First-principles data

Crystal & Space group & Case & Theory & Remark & Result & lab value \\
\hline
Sc2SiSe & R-3m & (11-20) surface, 7.6 Å film & DFT (PBEsol) & - & γ$_{surf}$ 1.39 J/m2 & - \\
monoclinic ZnN$_{6}$ & C2, monoclinic & $\mathrm{Ge_{N}}$ (site 6 of 8), 1 in 48 & hybrid DFT (HSE06) & - & a 11.13 Å; unit cell dimension b 5.835 Å; unit-cell edge length c 7.460 Å; average nearest-neighbor distance at the doped site 1.717 Å; per-atom volume change ΔV/V$_{0}$ 2.569 % & - \\
K3ScTa2O9 & P-3m1 & neutral O vacancy (next to 2 Ta), 30-atom cell & DFT (r2SCAN) & - & density of states within about 0.4 eV of the Fermi energy 0.348 states/eV per atom & - \\
orthorhombic Cs$_{2}$IrOCl$_{5}$(001) & Cmcm, orthorhombic & 4.3 Å film & hybrid DFT (HSE06) & - & net spin moment 0.22 μ_B/atom & - \\
orthorhombic La$_{2}$Pt$_{4}$AlSi$_{3}$ & C222, orthorhombic & $\mathrm{Ge_{Si}}$ (4-fold site), 1 in 9 & DFT (r2SCAN) & - & substitutional energy 0.25 eV & - \\
trigonal Fe$_{5}$Ge & P-3m1, trigonal & - & SevenNet-0 (machine-learned potential) & - & formation energy from the elements -0.10 eV per atom & - \\
monoclinic V$_{2}$O$_{5}$ (divanadium pentoxide) & C2/m, monoclinic & - & HSE06+D3 & - & computed minimum vertical band gap 3.548 eV & V2O5 (Pmmn): smallest direct gap = 2.3 eV (powder, diffuse reflectance) \\
orthorhombic RuWO$_{5}$ & Pmma, orthorhombic & neutral $\mathrm{F_{i}}$, 28-atom cell, from the pure elements & WC & doubtful: it includes the strain energy of another functional's geometry & formation energy E$_{f}$ -0.29 eV & - \\
Ca4PdN2 & Cmcm & Ba substituting for Ca (4-fold site), 1 in 16 & DD-r2SCANH & - & computed largest gap near E$_{F}$ 1.012 eV; computed energy gap between occupied and unoccupied states 1.012 eV & - \\
trigonal ZrPtS$_{2}$Se$_{2}$ & P-3m1, trigonal & $\mathrm{Bi_{Se}}$, 1 in 8 & r2SCAN+D3(BJ) & - & a 3.692 Å; unit-cell edge length c 11.48 Å; average of the 3 shortest interatomic distances from the doping site 2.733 Å; per-atom volume change ΔV/V$_{0}$ 1.131 % & - \\
orthorhombic ordered InTe$_{0.5}$S$_{0.5}$ & Pmn2$_{1}$, orthorhombic & - & AM05 & doubtful: it includes the strain energy of another functional's geometry & formation energy from the elements -0.35 eV per atom & - \\
KSrSb & P63/mmc & - & DFT (r2SCAN) & - & cell volume per atom 35.3 Å^3/atom & - \\
Mn$_{3}$Fe$_{2}$Co & - & (010)-oriented slab, about 8 Å thick (on the ordered crystal's own axes), with Ni for the outermost Mn & DFT (PBEsol) & doubtful: the cells may be in different spin or electronic states, so their differences needn't come from the stated change & spin polarization near the Fermi level -16.88 %; highest spin magnetic moment among all atomic sites 2.964 μ_B & - \\
triclinic MnSnSe$_{4}$ & P-1, triclinic & - & LDA+SOC & - & net spin moment 0.47 μ_B/atom & - \\
tetragonal SrCo$_{2}$N$_{2}$ & I4/mcm, tetragonal & - & MACE-MPA-0 (machine-learned potential) & - & formation energy from the elements -0.33 eV per atom & - \\
orthorhombic Co$_{3}$Si(010) & Cmcm, orthorhombic & 11.0 Å film & DFT (LDA) & doubtful: it includes the strain energy of another functional's geometry & γ$_{surf}$ 3.63 J/m2 & - \\
orthorhombic Mg$_{2}$Sc$_{2}$Zr & Fmmm, orthorhombic & - & DFT (PBEsol) & - & cell volume per atom 22.8 Å^3/atom & - \\
CdAlAsSe & R3m & - & DFT (r2SCAN) & - & G$_{VRH}$ 28.40 GPa; Young's modulus E in the Hill approximation 74.12 GPa; elastic modulus C$_{11}$ 103.9 GPa; elastic modulus C$_{12}$ 40.87 GPa; elastic modulus C$_{13}$ 38.89 GPa; elastic modulus C$_{33}$ 126.2 GPa & - \\
orthorhombic NbSe$_{5}$ & Cmcm, orthorhombic & freestanding sheet, 1 layer & r2SCAN+D3(BJ) & - & formation energy from the elements -0.40 eV per atom & - \\
Sc7P3 & P63mc & neutral Sc interstitial, 40-atom cell & DFT (r2SCAN) & - & density of states within about 0.4 eV of the Fermi energy 0.856 states/eV per atom & - \\
monoclinic Zr$_{7}$C$_{2}$N$_{5}$ & C2/m, monoclinic & neutral $\mathrm{Vac_{N}}$ (site 1 of 3), 42-atom cell & DFT (r2SCAN) & - & density of states within about 0.4 eV of the Fermi energy 0.260 states/eV per atom & - \\
calcium-intercalated graphite (CaC$_{6}$) & - & (10-10) slab, 3.7 Å film & r2SCAN+D3(BJ) & - & density of states within about 0.2 eV of the Fermi energy 0.098 states/eV per atom & - \\
VRu2Zn & Fm-3m & neutral Ru vacancy, 32-atom cell & r2SCAN+D3(BJ)-ATM & - & density of states within about 0.4 eV of the Fermi energy 0.759 states/eV per atom & - \\
Co4PtNi2 & R3m & (11-20) surface, 3.8 Å film & DFT (r2SCAN) & - & computed electronic band gap 0.00 eV & - \\